compound  space group  expt.  method  r2SCAN gap without the coupling [eV]
Rb2LiPbF6  R-3m  -  r2SCAN  1.71
HgCdS2  P-4m2  -  r2SCAN  0.65
Li2O2  P4_2/mnm  Li2O2 (P63/mmc): optical gap = 3.0 eV (powder, 295 K, UV/Vis diffuse reflectance)  r2SCAN  3.85
Zn3LuN3  P6_3/mmc  -  r2SCAN  0.77
In3PbTl3Br8  R-3m  -  r2SCAN  1.86
MoW3Te2Se6  P-6m2  -  r2SCAN  0.59